Computed values

- MnFeB (Ima2, No. 46): r²SCAN cell volume per atom 9.4 Å³ per atom
- Cs₂GeI₄ (Fmm2, No. 42): r2SCAN+rVV10 cell volume per atom 46.3 Å³ per atom
- RaThBr₆ (P4₂/mcm, No. 132): r2SCAN+rVV10 cell volume per atom 39.2 Å³ per atom
- Cs₄Sn₃I₂Br₁₀ (Cm, No. 8): r2SCAN+rVV10 cell volume per atom 38.2 Å³ per atom
- LaNiGa (Pnma, No. 62): r²SCAN cell volume per atom 19.6 Å³ per atom [experimental value: LaNiGa (P21/c): volume = 20.64 Å³/atom (diffraction)]
- rhombohedral Ir₃Te₈: r²SCAN cell volume per atom 24.9 Å³ per atom
- cadmium zirconate (R3c, No. 161): r²SCAN cell volume per atom 13.0 Å³ per atom
- Li₂Cl₃ (C2/m, No. 12): r²SCAN cell volume per atom 19.1 Å³ per atom
- boron trisulfide (Cc, No. 9): r²SCAN cell volume per atom 14.1 Å³ per atom [experimental value: B2S3 (P21/c): volume = 20.04 Å³/atom (diffraction)]
- Re₃S₂Br₅ (R3, No. 146): r2SCAN+rVV10 cell volume per atom 29.2 Å³ per atom
- K2CaY2Se5 (P2/m): r2SCAN+rVV10 cell volume per atom 28.1 Å³ per atom
- KNdS₂ (R3̄m, No. 166): HSEsol cell volume per atom 27.1 Å³ per atom [experimental value: volume = 27.39 Å³/atom (301 K, diffraction)]
- ThFeSi (I41md): r²SCAN cell volume per atom 20.3 Å³ per atom
- SrPbHf2O6 (Imm2): r2SCAN+rVV10 cell volume per atom 13.7 Å³ per atom
- LuFe2P2 (I4/mmm): r²SCAN cell volume per atom 13.1 Å³ per atom
- TlTiCl₃ (C2/c, No. 15): r2SCAN+U+rVV10 cell volume per atom 25.4 Å³ per atom
- Hf₅Ni₈Ga₃ (Pm3̄m, No. 221): GGA-PBE cell volume per atom 14.8 Å³ per atom
- Rb4CuO4 (C2/m): r²SCAN cell volume per atom 20.1 Å³ per atom
- Rb₃MoI₃Br₃ (R3c, No. 161): r2SCAN+rVV10 cell volume per atom 39.3 Å³ per atom
- AgInOCl₂ (Pmmn, No. 59): r²SCAN cell volume per atom 20.9 Å³ per atom
- Ta₅PtB₃ (Cmcm, No. 63): GGA-PBE cell volume per atom 13.4 Å³ per atom
- Ba2BiScO6 (C2/m): GGA-PBE cell volume per atom 15.1 Å³ per atom
- LiPH₃Cl (P2₁/m, No. 11): r2SCAN+rVV10 cell volume per atom 14.2 Å³ per atom
- Li2O (Fm-3m): r2SCAN0 cell volume per atom 7.8 Å³ per atom [experimental value: volume = 8.19 Å³/atom (diffraction)]